Computed values

Q: What does r2SCAN give for rhombohedral BaVO$_{2}$ in R-3m (remark: not the ground state)?
A: The magnetization M is 0.7 Bohr magnetons per atom.

Q: What does PBEsol give for Na2ZnGeSe4 in Pc?
A: The ρ is 4.116 g/cm³, the nearest-neighbor distance averaged over all atoms is 2.509 Å, the unit cell dimension a is 6.352 Å, the lattice parameter b is 6.308 Å, the lattice parameter c is 11.85 Å and the cell angle beta (conventional cell) is 121.9 deg.

Task: estimate the r2SCAN result for cubic MnRuNiAl in F-43m (under uniaxial strain of +2.25% in the [001] direction, other dimensions fixed).
Answer: average DOS within approximately ±0.2 eV of the Fermi level 0.403 states/eV per atom, mean carrier speed at the Fermi energy 2.097 10⁵ m/s, DOS spin polarization near E$_{F}$ 71.37 %, maximum local spin moment 3.536 Bohr magnetons, elastic strain energy 5.535 meV atom⁻¹ and uniaxial normal stress (compression negative) 5.939 GPa

Q: What does PBEsol give for trigonal ZnO in P3m1?
A: The V/N is 12 A^3/atom.
In the lab, ZnO (P63mc) shows a volume of 11.80 Å³/atom (diffraction).

Q: What does LDA give for trigonal Zn$_{2}$LaS$_{3}$ in P-3m1?
A: The V/N is 18 A^3/atom.

Q: What does r2SCAN give for Al2NP in Pmn21 (+2% biaxial strain in the (001) plane)?
A: The longest N–neighbour distance in the first coordination sphere is 2.049 Å and the strain perpendicular to the (001) plane is -1.115 %.

Task: estimate the SG4 result for rhombohedral Cd$_{2}$Zn$_{2}$S$_{3}$Te in R3m (-1% biaxial strain parallel to (0001)).
Answer: V/N 24 A^3/atom

Task: estimate the HISS result for NiAs-type ScTe in P63/mmc.
Answer: V/N 25 A^3/atom

Task: estimate the PBEsol result for monoclinic La$_{2}$YCuO$_{6}$ in P2/m (remark: doubtful: the cell and its end members may not have kept one structure).
Answer: La$_{3}$CuO$_{6}$–Y$_{3}$CuO$_{6}$ mixing energy (P2/m endmembers as reference) 35.41 meV atom⁻¹

Task: estimate the r2SCAN result for AgBSe2 in I-42d.
Answer: static k value 10

Task: estimate the PBEsol result for monoclinic MgWS$_{4}$ in P2/c.
Answer: formation energy from the elements -0.7 eV/atom

Task: estimate the PBEsol result for monoclinic Ge$_{4}$S$_{2}$SeTe in Cm.
Answer: V/N 22 A^3/atom

Q: What does r2SCAN give for Zn$_{2}$SiO$_{4}$-II (at 6 gigapascals) (remark: without LO-TO splitting)?
A: The highest-frequency Γ mode without LO–TO splitting is 960 cm-1.

Q: What does r2SCAN give for monoclinic Ca$_{4}$H$_{6}$BrCl in C2/m?
A: The ρ is 2.687 g/cm³, the nearest-neighbor distance averaged over all atoms is 2.405 Å, the unit cell dimension a is 15.01 Å, the lattice parameter b is 3.864 Å, the lattice parameter c is 6.708 Å and the cell angle beta (conventional cell) is 116.5 deg.

Q: What does MS-PBEl give for tetragonal MgHg$_{3}$Te$_{4}$ in I-42m?
A: The V/N is 35 A^3/atom.

Task: estimate the PBEsol result for trigonal Pb$_{6}$S$_{3}$Se$_{2}$Te in P3m1.
Answer: electron effective mass 0.28 mₑ

Q: What does PET-OMat-S (machine-learned potential) give for D022 VAl$_{3}$ (sheared by +2.25% between the [100] and [001] axes)?
A: The elastic strain energy is 2.203 meV atom⁻¹ and the σ$_{shear}$ is 2.136 GPa.

Task: estimate the vdW-DF-cx result for MgAl2GeN4 in I-42m.
Answer: VRH shear modulus G 92.61 GPa, VRH Young's modulus 234.4 GPa, elastic tensor component C$_{11}$ 246.3 GPa, elastic tensor component C$_{12}$ 118.6 GPa and elastic tensor component C$_{13}$ 139.6 GPa

Q: What does evGW0@PBEsol give for Sc2S2Te in Immm (+4.5% biaxial strain in the (100) plane, other dimensions held)?
A: The theoretical smallest direct gap is 2.847 eV.

Q: What does r2SCAN+D4 give for tetragonal CdSiN$_{2}$ in I-42d?
A: The lowest zone-center optical phonon frequency (negative if imaginary) is 127.9 cm-1, the average high-frequency dielectric constant is 5.325, the mean long-wavelength refractive index is 2.308 and the double refraction (n$_{e}$ − n$_{o}$) is -0.062.

Task: estimate the HSE06 result for orthorhombic RuAl in Amm2.
Answer: theoretical bandgap energy 0.0 eV
In experiments on RuAl (Pm-3m), the band gap is 0 eV (metallic, no gap).

Task: estimate the OFR2 result for orthorhombic Ca$_{2}$PdSi in Amm2.
Answer: formation energy from the elements -0.6 eV/atom

Q: What does PBEsol on HSE06 bands with spin–orbit coupling give for orthorhombic Ga$_{2}$AlNP$_{2}$ in Imm2 (-1% biaxial strain parallel to (001)) (remark: doubtful)?
A: The μ$_{h}$ (strain-plane average, 300 K) is 224.0 cm2/V·s.

Q: What does SevenNet-0 (machine-learned potential) give for hexagonal Lu$_{2}$Mg in P6$_{3}$/mmc?
A: The formation energy from the elements is 0.0 eV/atom.

Task: estimate the HSE06 result for trigonal Ba$_{2}$Au in P-3m1 (sheared by +4.5% between the [11-20] and [0001] axes).
Answer: lowest zone-center optical phonon frequency (negative if imaginary) 55.78 cm-1

Q: What does r2SCAN give for orthorhombic Sr$_{2}$CdS$_{3}$ in Immm?
A: The lowest zone-center optical phonon frequency (negative if imaginary) is -61.37 cm-1, the average high-frequency dielectric constant is 5.235 and the mean long-wavelength refractive index is 2.288.

Task: estimate the HSE06+D3 result for 1T-SnSe$_{2}$.
Answer: ρ 5.766 g/cm³, nearest-neighbor distance averaged over all atoms 2.699 Å, unit cell dimension a 3.813 Å, lattice parameter c 6.329 Å and mean distance between the tin site and the 2 closest atoms 2.699 Å
In the lab, it shows a density of 6.01 g/cm³ (trigonal) and a = 3.811, c = 6.137 Å (powder X-ray diffraction).

Q: What does r2SCAN give for orthorhombic Sr$_{2}$IrRuFe$_{2}$Si$_{4}$ in C222?
A: The magnetization M is 0.3 Bohr magnetons per atom.

Task: estimate the HSE06 result for monoclinic MgSnSiO$_{5}$ in Cc.
Answer: theoretical smallest direct gap 5.114 eV

Q: What does SevenNet-l3i5 (machine-learned potential) give for orthorhombic Sr$_{2}$Pd$_{2}$FeRuGe$_{4}$ in C222?
A: The V/N is 20 A^3/atom.

Q: What does HSE06 give for rhombohedral Ti$_{3}$Si$_{4}$C$_{7}$ in R3m (+2% biaxial strain parallel to (10-10))?
A: The V/N is 12 A^3/atom.

Task: estimate the r2SCAN result for monoclinic In$_{2}$C$_{3}$N$_{6}$ in C2/m (+1.5% [100] uniaxial strain).
Answer: lowest zone-center optical phonon frequency (negative if imaginary) 40.57 cm-1